SrPdAs (P63/mmc): theory against experiment

Lattice constant a: calculated: GGA-PBEsol 4.245 Å; r²SCAN 4.28 Å | measured: 4.242 Å (295 K, powder XRD)
Lattice constant c: calculated: GGA-PBEsol 8.872 Å; r²SCAN 8.976 Å | measured: 9.01 Å (295 K, powder XRD)